First-principles data

[DFT-r2SCAN] monoclinic CuMnP₄ (P2/m): ΔEf = -0.2 eV per atom
[DFT (LDA)] rhombohedral Sc₃YO₆ (R3̄): ΔEf = -3.8 eV per atom
[DFT (LDA)] rhombohedral AuRb₂F (R3̄m): ΔEf = -1.4 eV per atom
[vdW-DF2] tetragonal Mg₂Si (P4/nmm): ΔEf = 0.0 eV per atom; vs measured: Mg2Si (Fm-3m): formation enthalpy = -67 kJ/mol